CrB-type PtHf
functional: DFT-PBE
lattice parameter along the a axis: 3.399 Å
lattice constant b: 10.363 Å
lattice parameter c: 4.313 Å

FeGdO3 perovskite
functional: DFT-HSE06
lattice parameter along the a axis: 5.607 Å
lattice constant b: 7.670 Å
lattice parameter c: 5.341 Å
expt.: a = 5.598, b = 7.671, c = 5.352 Å (295 K, powder XRD, on the paper's own axes)

Pd2ZrIn (Fm-3m)
functional: DFT-HSE06
lattice parameter along the a axis: 6.582 Å
expt.: a = 6.553 Å (polycrystal, powder X-ray diffraction)

titanite-type CaSi2O5 (C2/c)
functional: optB86b-vdW
lattice parameter along the a axis: 6.363 Å
lattice constant b: 8.434 Å
lattice parameter c: 6.581 Å
angle β between lattice vectors a and c: 113.17 °
expt.: a = 6.342 Å (single crystal, single-crystal X-ray diffraction at room pressure, on the paper's own axes)